Computed values

According to DFT (LDA), Al3Cu2 (P-3m1) (-1.6% equibiaxial strain in (0001)) has an average DOS within approximately ±0.2 eV of the Fermi level of 0.237 states/eV per atom, a strain energy per atom of 6.499 meV per atom and a mean in-plane stress (negative in compression) of -4.790 GPa.
According to DFT (LDA), h-BN (P63/mmc) (+3% uniaxial strain along [0001], other dimensions held) has a strain energy per atom of 0.451 meV per atom and a tension-positive uniaxial stress of 0.705 GPa.
At the DFT-PBE level, BaO6PbSn2 (P4/mmm) (at p = 5 GPa) shows a calculated minimum direct band gap of 1.309 eV.
At the TASK level, Mg2SnGeO6 (R3) (remark: doubtful) shows an orientationally averaged effective hole mass (harmonic average) of 2.580 m_e.
At the DFT (r2SCAN) level, Ni3Cu3Sn2 (Pm) shows a cell length a of 4.600 Å, a cell length b of 4.284 Å, a cell parameter along the c axis of 5.349 Å, a ρ_calc of 9.519 g/cc, an average nearest-neighbour interatomic distance of 2.566 Å and a β (conventional cell) of 90.69 degrees.
According to DFT-PBE, FeRhAl2 (Fm-3m) has a mean Fermi speed of 3.942 10⁵ m/s, a G_VRH of 111.3 GPa, an E_VRH of 279.4 GPa, an elastic stiffness coefficient c11 of 314.4 GPa, an elastic stiffness coefficient c12 of 127.8 GPa and an elastic stiffness coefficient c44 of 125.2 GPa.
According to DFT-PBE, ε-Ag3Sn (Pmmn) (+0.75% equibiaxial strain in (001)) has a cell length a of 4.925 Å, a cell length b of 6.135 Å, a cell parameter along the c axis of 5.173 Å, a ρ_calc of 9.398 g/cc, an average nearest-neighbour interatomic distance of 2.970 Å and a shortest center-to-vertex distance in the Sn coordination polyhedron of 2.985 Å. Measurements on Ag3Sn (Pmmn) find a = 4.78, b = 5.968, c = 5.184 Å (diffraction, on the paper's own axes). Measurements on unstrained Ag3Sn (Pmmn) find a density of 9.83 g/cm³ (aged filings).
According to DFT-PBEsol, GeSe2Sn (R-3m) has an average volume per atom of 24 Å3/atom.
At the DFT-PBEsol level, Ga2MnPt4Re (R-3m) (at p = 1.5 GPa) shows a spin polarisation of the electronic states near the Fermi level of -7.74 %.
According to DFT (LDA), NbO5Ta (Pmn2_1) has a ΔEf of -3.1 eV/atom.
According to DFT (r2SCAN), HfZr2SiO8 (Amm2) has an average volume per atom of 11 Å3/atom.
At the DFT (r2SCAN) level, Ba2O5Sn2Te (I422) (at p = 2 GPa) shows a cell length a of 6.075 Å, a cell parameter along the c axis of 9.482 Å, a ρ_calc of 6.830 g/cc, an average nearest-neighbour interatomic distance of 2.370 Å and a mean distance between the barium site and the 8 closest atoms of 3.051 Å.
At the PET-OMat-S (machine-learned potential) level, GePtRuSi (P2_1) shows a min. optical phonon freq. at Γ (imag. as negative) of 54.64 cm^-1.
According to DFT (r2SCAN), IrNbS (Pmn2_1) has an orientationally averaged effective hole mass (harmonic average) of 0.433 m_e.
According to DFT-PBEsol, V2O5 (I4/mmm) has an average volume per atom of 15 Å3/atom. When V2O5 (Pmmn) is measured, the volume is 12.65 Å³/atom (diffraction).
At the PET-MAD-S 1.6 (machine-learned potential) level, H3NaNbO (P-1) (at p = 6 GPa) shows an average volume per atom of 10 Å3/atom.
At the DFT-PBE level, MoN2Zr (P-3m1) (-3% equibiaxial strain in (0001)) shows an out-of-plane strain ε⊥ for the (0001) orientation of 1.481 %.
At the DFT (r2SCAN) level, AuCu3Sn4 (C2) (+1% equibiaxial strain in (001)) shows a distance from Au to its farthest first-shell neighbor of 2.825 Å and an out-of-plane strain ε⊥ for the (001) orientation of -1.004 %.
According to DFT (LDA), ZnSiN2 (R3m) has a ΔEf of -1.0 eV/atom.
At the TPSS level, Au2Sn5 (I4/mmm) (at 8 GPa) shows a calculated bandgap energy of 0.0 eV.
According to DFT-PBE, InNbO6Sr2 (Fm-3m) has an average volume per atom of 14 Å3/atom. Measurements on InNbO6Sr2 (P21/c) find a volume of 13.35 Å³/atom (diffraction).
According to MACE-MPA-0 (machine-learned potential), MnCrGe2 (Fm-3m) has a longitudinal wave speed cL in a polycrystal of 2.835 km s⁻¹, a transverse wave speed cT in a polycrystalline solid of 0.770 km s⁻¹ and an elastic Debye temperature θD of 108.7 K.
At the PBE+U level, O5VW (Pnma) shows a ΔEf of -2.3 eV/atom.
At the DFT-PBEsol level, NbTi5 (Pmm2) (-1% equibiaxial strain in (001)) shows an average volume per atom of 16 Å3/atom.
At the DFT-PBEsol level, GeSn (P6_3mc) shows a ΔEf of 0.0 eV/atom.
At the DFT-PBE level, Bi2NPSr4 (Amm2) (remark: doubtful) shows an average DOS within approximately ±0.2 eV of the Fermi level of 0.301 states/eV per atom.
At the DFT-PBEsol level, BiHo (Fm-3m) (under +1.5% shear between [110] and [001]) (remark: doubtful) shows an average DOS within approximately ±0.2 eV of the Fermi level of 1.909 states/eV per atom, a mean Fermi speed of 1.413 10⁵ m/s, a spin polarisation of the electronic states near the Fermi level of -80.07 % and a strain energy per atom of -14.07 meV per atom.
According to DFT (r2SCAN), cubic KO3Ta (remark: doubtful) has an orientationally averaged effective hole mass (harmonic average) of 1.479 m_e.
At the DFT-PBEsol level, a sheet of MoSeTe (remark: doubtful) shows a VBM depth below vacuum of 5.5 eV.
According to GW (G0W0@PBE), HP3-S2Si ((001) in-plane biaxial strain of +1.6%, no out-of-plane cell relaxation) has a calculated bandgap energy of 4.8 eV.
At the DFT-PBEsol level, Hf3NbO8 (I-42m) (-1% uniaxial strain along [001]) shows a strain energy per atom of 1.018 meV per atom and a tension-positive uniaxial stress of -3.287 GPa.
According to PET-MAD-S 1.6 (machine-learned potential), LiAu (R-3m) has a ΔE relative to P2/m of 60.13 meV per atom.